PBEsol predicts that HfZrTi2O8 [No. 21] (-1.5% biaxial strain parallel to (001)) has a unit-cell parameter a of 5.409 Å, a b of 9.934 Å, a length of lattice vector c of 5.589 Å, a crystal density of 5.457 g cm⁻³, a mean distance to the closest neighbouring atom of 1.971 Å and a shortest center-to-vertex distance in the Ti coordination polyhedron of 1.953 Å.

PBE+SOC gives TlI [No. 225] a computed direct gap E_g,dir of 1.871 eV. In the lab, TlI (Cmcm) shows a band gap of 2.8 eV.

SevenNet-l3i5+D3(BJ) (machine-learned potential) gives Zn4GeSiO8 [No. 82] a bulk modulus B_0 of 125 GPa.

PBE predicts that BaCaLuAsO6 [No. 129] has a computed electronic band gap of 3.10 eV.

PET-OMat-S (machine-learned potential) predicts that W2C [Pbcn] (+0.8% uniaxial strain along [001]) has an average volume per atom of 12.7 A^3/atom.

PBE gives MnNiO2 [No. 141] a ΔE_f of -0.86 eV/atom.

PBEsol gives W2GeSi3 [No. 38] (+1.6% biaxial strain parallel to (001)) (remark: doubtful) a near-Fermi-level density of states (DOS, window half-width ≈ 0.2 eV) of 0.109 states/eV per atom.

PET-OMAD-S (machine-learned potential) predicts that Nb5MoC3B3 [P3m1] (at 7.5 GPa) has an average volume per atom of 11.0 A^3/atom.

PBE predicts that ZrSi4C3Ge2 [No. 156] (remark: doubtful: it includes the strain energy of another functional's geometry) has a ΔE_f of -0.01 eV/atom.

LDA gives LaPd2P2 [I4/mmm] (on the lattice of LaNi2P2) a near-Fermi-level density of states (DOS, window half-width ≈ 0.2 eV) of 0.283 states/eV per atom.

MACE-MPA-0 (machine-learned potential) gives Pd6GeSi2 [No. 174] an average volume per atom of 14.8 A^3/atom.

PBEsol gives HfRe2 [P63/mmc] (-0.75% biaxial strain in the (0001) plane) (remark: without LO-TO splitting) a maximum zone-center phonon frequency (no LO-TO splitting) of 262 1/cm.

HSE06@PBE predicts that WMoS4 [No. 187] (uniaxial strain ∥ [11-20]: +2%) has a computed electronic band gap of 1.39 eV. In experiments on unstrained WMoS4 (alloy, P63/mmc), the band gap is 1.4 eV (photoluminescence at ambient conditions).

r2SCAN predicts that AgBiS2 [R-3m] has a computed direct gap E_g,dir of 1.530 eV.

LDA predicts that PbSiC2 [P-3m1] has a near-Fermi-level density of states (DOS, window half-width ≈ 0.2 eV) of 0.444 states/eV per atom.

LDA gives SnSeTe [No. 156] (constrained to the PtSeTe lattice) a near-Fermi-level density of states (DOS, window half-width ≈ 0.2 eV) of 0.364 states/eV per atom and a Fermi velocity averaged over the Fermi surface of 10.04 10⁵ m/s.

PBE+D3(BJ) predicts that 1T-SnSe2 [No. 164] (-1.2% biaxial strain parallel to (0001)) has a strain along the (0001) plane normal of 1.278 %.

PBEsol gives SiGe2N4 [No. 122] (-1% biaxial strain parallel to (001)) (remark: without LO-TO splitting) a maximum zone-center phonon frequency (no LO-TO splitting) of 901 1/cm.

r2SCAN gives Ti3MoSi3Ge [Pm] (-2% uniaxial strain along [100]) a near-Fermi-level density of states (DOS, window half-width ≈ 0.2 eV) of 0.514 states/eV per atom, a strain energy of 2.816 meV atom⁻¹ and a tension-positive uniaxial stress of -2.946 GPa.

MACE-MPA-0 (machine-learned potential) predicts that K2Zn6O7 [No. 136] has an average volume per atom of 13.8 A^3/atom. In the lab, K2Zn6O7 (P42nm) shows a volume of 13.20 Å³/atom (diffraction).

PBE predicts that TaW3Si3Ge [No. 25] (remark: doubtful: it includes the strain energy of another functional's geometry) has a ΔE_f of 0.10 eV/atom.

rSCAN gives Sn5Si9 [No. 160] (constrained to the Ge5Si9 lattice) a near-Fermi-level density of states (DOS, window half-width ≈ 0.4 eV) of 0.088 states/eV per atom.

PBEsol gives Pb2HfSnO6 [No. 25] (remark: without LO-TO splitting) a maximum zone-center phonon frequency (no LO-TO splitting) of 728 1/cm.

PBEsol predicts that PbFe2OS2 [No. 59] (constrained to the BaFe2OS2 lattice) has a near-Fermi-level density of states (DOS, window half-width ≈ 0.4 eV) of 0.626 states/eV per atom, a spin polarization near the Fermi level of -44.23 % and a highest spin magnetic moment among all atomic sites of 3.006 μ_B.